First-principles data

* hexagonal CdS [P6<sub>3</sub>mc, No. 186]: GGA-PBEsol conduction-band effective mass 0.11 mₑ [lab value: CdS (phase not stated): electron mass = 0.2 m_e (isotropic)]
* BaSrHfPbO6 [F-43m], on the lattice of BaSrHfTiO6: r²SCAN conduction-band effective mass 0.41 mₑ
* orthorhombic NaLiMg<sub>2</sub>F<sub>6</sub> [Amm2, No. 38], at 5 GPa: r²SCAN conduction-band effective mass 0.59 mₑ
* tetragonal Sr<sub>2</sub>AlNbO<sub>6</sub> [P4/mmm, No. 123], -3% biaxial strain in the (100) plane: LDA conduction-band effective mass 0.38 mₑ
* cubic LaAlO3 [Pm-3m], -1.5% uniaxial strain along [110]: GGA-PBE conduction-band effective mass 0.56 mₑ
* defect chalcopyrite CdGa<sub>2</sub>Se<sub>4</sub>: PBE+U conduction-band effective mass 0.14 mₑ [lab value: electron mass = 0.14 m_e (single crystal, 13 K, analysis of measured exciton spectra)]
* trigonal KAgCl<sub>2</sub> [P-3m1, No. 164]: GGA-PBE conduction-band effective mass 0.39 mₑ
* trigonal CdHgZn<sub>2</sub>S<sub>4</sub> [P3m1, No. 156]: r²SCAN conduction-band effective mass 0.15 mₑ
* tetragonal Ca<sub>2</sub>ScNbO<sub>6</sub> [P4/mmm, No. 123]: r²SCAN (remark: doubtful) conduction-band effective mass 0.45 mₑ
* BaSrHf2O6 [P4/mmm], at 4.5 GPa: GGA-PBEsol conduction-band effective mass 0.45 mₑ
* rhombohedral ordered Ba<sub>0.5</sub>Sr<sub>0.5</sub>O [R-3m, No. 166], -4.5% biaxial strain in the (0001) plane, other dimensions held: WC conduction-band effective mass 0.50 mₑ
* Li4AsH [I41/a]: GGA-PBE conduction-band effective mass 0.32 mₑ
* monoclinic La<sub>2</sub>GeSiO<sub>7</sub> [Cm, No. 8]: optB88-vdW conduction-band effective mass 0.55 mₑ
* monoclinic V<sub>2</sub>O<sub>5</sub> [C2/m, No. 12], on the lattice of Nb2O5: PBE+U (remark: doubtful) conduction-band effective mass 1.93 mₑ
* cubic Pb<sub>2</sub>BiTaO<sub>6</sub> [Fm-3m, No. 225]: GGA-PBE conduction-band effective mass 0.32 mₑ
* Li2RhScO4 [P-3m1]: WC conduction-band effective mass 1.01 mₑ